Computed values

- monoclinic GaCuMgSe3 [Cm, monoclinic]: DFT-PBEsol incompressibility 61 GPa
- 27R-silicon carbide [R3m, rhombohedral], -1.5% axial strain in the [1-100] direction: hybrid DFT (HSE06) mean atomic volume 10.2 Å3/atom [observed: unstrained SiC (27-layer polytype, R3m): volume 10.34 Å³/atom (diffraction)]
- H4SnP2F2 [C2/m], -2% biaxial strain in the (001) plane: HSE06+D3(BJ) computed Eg 2.30 eV
- orthorhombic Ir4Ti3HfY2 [C222, orthorhombic], +1.6% axial strain in the [100] direction: DFT-PBEsol (remark: without LO-TO splitting) ω_max(Γ) 323 cm-1
- trigonal AlInSb2 [P3m1, trigonal]: DFT (LDA) mean atomic volume 30.8 Å3/atom
- orthorhombic Mg3Hg2S2Te3 [Imm2, orthorhombic]: HISS mean atomic volume 29.3 Å3/atom
- trigonal Au9VNb2 [P-3m1, trigonal]: HSEsol (remark: doubtful) mean atomic volume 17.3 Å3/atom
- monoclinic Ta3Nb2 [C2/m, monoclinic]: rSCAN mean density of states in a window of roughly ±0.2 eV centred on EF 1.340 states/eV per atom